NbNiP2 (Pnma): calculated and measured properties

Density: calculated: r²SCAN 6.46 g/cm³; GGA-PBE 6.4 g/cm³ | measured: 6.25 g/cm³ (orthorhombic, directly measured density)
Volume: calculated: GGA-PBE 13.84 Å³/atom; r²SCAN 13.71 Å³/atom | measured: 13.78 Å³/atom (diffraction)